1. SrCuSF (space group P4/nmm, no. 129): MS2 volume 16.6 Å3/atom [experiment: volume = 16.94 Å³/atom (diffraction)]
2. TaZnGa₂ (space group P4/mmm, no. 123), at the lattice parameters of TaZnAl₂: BEEF-vdW (remark: doubtful) ⟨v_F⟩ 5.976 10⁵ m/s
3. LuTa3O9 (space group Pnma): r2SCAN meta-GGA lowest Γ-point phonon frequency excluding acoustic modes (imaginary reported as negative) 41.54 cm^-1, mean high-frequency relative permittivity 5.120, directionally averaged long-wavelength refractive index 2.263
4. Sn₃Si₂GeN₈ (space group Cm, no. 8): vdW-DF-cx volume 11.2 Å3/atom
5. IrAlO₄ (space group I4₁md, no. 109): MACE-MPA-0 (machine-learned potential) Voigt–Reuss–Hill shear modulus 80.92 GPa, modulus of elasticity (Hill average) 211.9 GPa, elastic modulus C11 345.1 GPa, elastic modulus C12 69.62 GPa, elastic modulus C13 120.8 GPa, elastic modulus C33 359.1 GPa
6. GaScAl2N4 (space group I-4m2): vdW-DF3-opt1 volume 9.5 Å3/atom
7. RhCo₅Ni₄ (space group P3m1, no. 156): DFT (PBEsol) total magnetic moment per atom 1.14 μB per atom
8. VRu2Ga (space group Fm-3m): r2SCAN meta-GGA volume 13.4 Å3/atom